MgAu2ZnAl (P3m1) was studied in r2SCAN+SOC, where its DOS near EF (about ±0.2 eV) equals 0.236 states/eV per atom.
Within GAM, AlN (R3m) (P = 7.5 GPa) is found to have an atomic volume of 10.2 A^3/atom. Experimentally, AlN (P63mc) at ambient pressure has a volume of 10.43 Å³/atom (diffraction).
Within PBEsol, MgYAgCu (F-43m) is found to have a lowest Γ-point phonon frequency excluding acoustic modes (imaginary reported as negative) of 78.04 cm^-1 and an electron mean free path λ (300 K) of 4.088 nm.
Within r2SCAN, Ga3AsSb2 (Cmc21) is found to have a heat of formation of -0.28 eV atom⁻¹.
Within PBEsol, MgCdZn2S4 (I-4) is found to have an atomic volume of 21.3 A^3/atom.
Within LDA, Sc2C (R-3m) is found to have a DOS near EF (about ±0.4 eV) of 0.783 states/eV per atom.
Within HSE06, Na2CdSiSeTe3 (Cm) (remark: doubtful) is found to have a direction-averaged hole mass mh (harmonic mean) of 0.703 m₀.
TiCoAg (I4mm) was studied in PBEsol, where its lowest Γ-point phonon frequency excluding acoustic modes (imaginary reported as negative) equals 146.6 cm^-1.
TiZrGe (Pmm2) was studied in r2SCAN, where its atomic volume equals 18.3 A^3/atom.
Within PBEsol, InAlSe2 (C2/c) is found to have a shear modulus (VRH average) of 13.33 GPa, a Hill Young's modulus EH of 33.32 GPa, a Poisson's ratio from the Hill-averaged bulk and shear moduli of 0.250, a vL (polycrystal) of 2.843 km s⁻¹, a vt (polycrystal) of 1.641 km s⁻¹ and a Debye temperature from elastic constants of 185.2 K.
Within LDA, TaIn2 (P4/mmm) is found to have a calculated energy band gap of 0.00 eV.
HgZn3S3Te (R3m) (uniaxial [1-100] strain of -0.8%) was studied in Stillinger-Weber (force field) (remark: without LO-TO splitting), where its ω_max(Γ) equals 454 cm^-1.
Within PBEsol, W4CuGa (I422) is found to have a C33 of 380.9 GPa, a C44 of 100.3 GPa, a Poisson's ratio from the Hill-averaged bulk and shear moduli of 0.356, a vL (polycrystal) of 4.824 km s⁻¹, a vt (polycrystal) of 2.281 km s⁻¹ and a Debye temperature from elastic constants of 312.4 K.
Zr2TiS3H3Cl3 (Cm) was studied in LDA, where its calculated direct band gap equals 1.630 eV.
Within PBEsol, RbCO3 (R-3c) is found to have a lowest Γ-point phonon frequency excluding acoustic modes (imaginary reported as negative) of 36.75 cm^-1.
TiZrB4 (P6/mmm) was studied in PET-OMAD-S (machine-learned potential), where its compression modulus equals 224 GPa.